Simulation summary

DFT-LDA gives a freestanding sheet of MgCl₂ an electron affinity of 1.84 eV. GGA-PBE gives fcc Ag a volume of 17.8 Å³ per atom. In experiments on it, the volume is 16.87 Å³/atom (diffraction). PBE+D4 gives a freestanding sheet of AlN a calculated smallest direct gap of 4.226 eV. PET-OMat-S (machine-learned potential) gives rhombohedral PtCoSi₄ (R-3m) a lowest optical phonon at the zone centre (negative if imaginary) of 32.44 cm⁻¹. DFT-LDA gives monoclinic InBNSb (Cm) (at 0.5 GPa) a calculated band gap of 0.00 eV. GGA-PBEsol predicts that cubic PtZn (Pm-3m) has a density of 15.51 g/cm³, a mean distance to the nearest neighbour of 2.626 Å, a lattice constant a of 3.032 Å and a mean distance from the Zn site to its 8 nearest neighbours of 2.626 Å. PET-MAD-S 1.6 (machine-learned potential) predicts that 8H-SiC has a volume of 10.3 Å³ per atom. Experimentally, it has a volume of 10.34 Å³/atom (8-layer polytype, diffraction). SevenNet-l3i5 (machine-learned potential) gives rhombohedral W₂VN₃ (R32) a volume of 9.9 Å³ per atom. PET-OMat-S (machine-learned potential) gives rhombohedral AlBiPAs (R3m) a volume of 27.9 Å³ per atom. GGA-PBE gives matlockite-type YOCl (+3% biaxial strain in the (001) plane) a hole mass (harmonic mean over directions) of 1.053 m_e. GGA-PBE gives trigonal CuPtMn (P3m1) (remark: not the ground state) a formation energy of -0.05 eV per atom. GW (G0W0@LDA) predicts that Mg2STe (P3m1) (+2% biaxial strain in the (11-20) plane) has a calculated smallest direct gap of 2.331 eV. HSE06 hybrid DFT gives rhombohedral Ge₃Si₃N₈ (R-3m) a calculated band gap of 3.85 eV. DFT-LDA gives cubic PbCsBr₃ (Pm-3m) (at 4.5 GPa) a mean electron effective mass of 0.14 electron masses. GGA-PBE gives trigonal Al₃P₂As (P3m1) (-3.6% uniaxial strain along [0001]) an energy relative to the unstrained cell of 12.33 meV/atom and a uniaxial stress, positive in tension of -5.009 GPa. rigid-ion Morse (force field) predicts that MgZn2O3 (P3m1) (-0.75% biaxial strain in the (10-10) plane) has an energy relative to the unstrained cell of 0.566 meV/atom and a mean in-plane stress, positive in tension of -1.028 GPa. HSE06@PBE gives monoclinic PtHfS₄ (P2/m) (+2.4% biaxial strain in the (100) plane) a calculated smallest direct gap of 1.772 eV. r2SCAN meta-GGA predicts that h-BN (P63/mmc) (started as P63/mmc) has a calculated band gap of 4.15 eV. Experiment gives it a band gap of 6.4 eV (hexagonal, approximate). DFT-LDA predicts that zinc-blende GaAs (F-43m) (remark: without LO-TO splitting) has a highest zone-center phonon frequency of 272 cm⁻¹. As measured, it has a highest zone-centre phonon of 269.1 cm⁻¹ (polycrystal, 295 K, micro-Raman). GGA-PBEsol gives trigonal InCuAgPd₃ (P3m1) a lattice constant a of 4.408 Å, a lattice constant c of 5.425 Å, a density of 11.01 g/cm³ and a mean distance to the nearest neighbour of 2.657 Å. GGA-PBEsol gives monoclinic WHfO₅ (C2/m) (Cm order with 86% unlike pairs) a calculated band gap of 2.09 eV. GGA-PBEsol predicts that ZrCrNbN3 (Imm2) has a density of 7.441 g/cm³, a mean distance to the nearest neighbour of 2.119 Å, a lattice constant a of 3.075 Å, a lattice constant b of 4.397 Å, a lattice constant c of 9.181 Å and a mean distance from the Cr site to its 6 nearest neighbours of 2.129 Å. HSE06 hybrid DFT gives a sheet of CrFeBr6 an electron affinity of 5.07 eV. PBE+D3(BJ) predicts that hexagonal WS₂ (P6₃/mmc) (-1% biaxial strain in the (0001) plane) has a lowest optical phonon at the zone centre (negative if imaginary) of 30.64 cm⁻¹, a mean electronic relative permittivity of 11.54 and a long-wavelength refractive index (mean over directions) of 3.397. In experiments on unstrained WS2 (3R, R3m), the electronic permittivity is 6.8 (along c, from reflectance at 0.83 um, at liquid-nitrogen temperature). In experiments on unstrained WS2 (P63/mmc), the refractive index is 3.75 (at 1550 nm, in the basal plane, spectroscopic ellipsometry).